DFT results

When bct In is calculated with r²SCAN, the electrical resistivity at 300 K is 10.3 μΩ-cm. Experimentally, In (I4/mmm) has a resistivity of 8.2 μΩ cm (273 K, ideal part, residual resistivity excluded; mean over directions).
We ran r²SCAN on ordered HgTe₀.₂₅S₀.₇₅ (space group P-43m) and found that its ΔEf is -0.17 eV atom⁻¹.
When HfNbC₂ (space group P-3m1) is calculated with GGA-PBEsol, the volume per atom is 12.2 A^3/atom.
We ran PET-OMAD-S (machine-learned potential) on L12 Pd3Sn (space group Pm-3m) and found that its ΔEf is -0.55 eV atom⁻¹.
We ran GGA-PBEsol on ordered Rb₀.₇₅Li₀.₂₅I (space group Pm-3m) and found that its bulk modulus B0 is 12 GPa.
We ran GGA-PBEsol on Li₂O (space group Fm-3m) (at 5 GPa) and found that its electron effective mass m* is 0.50 mₑ.
When beta-Li₃Sb (-1% uniaxial strain along [111]) is calculated with r²SCAN, the volume per atom is 17.2 A^3/atom. In the lab, unstrained Li3Sb (Fm-3m) shows a volume of 17.75 Å³/atom (diffraction).
When dolomite CaMgC₂O₆ (at 8 GPa) is calculated with GGA-PBEsol, the unit-cell parameter a is 4.754 Å, the lattice constant c is 15.13 Å, the density is 3.103 g/cm³, the ⟨dNN⟩ is 1.462 Å, the shortest Ca–X distance (X in the first shell) is 2.304 Å and the longest Ca bond length in the first coordination shell is 2.304 Å. In the lab, CaMgC2O6 (R-3) at ambient pressure shows a density of 2.86 g/cm³. In the lab, CaMgC2O6 (dolomite, R-3) at ambient pressure shows a = 4.808, c = 16.01 Å.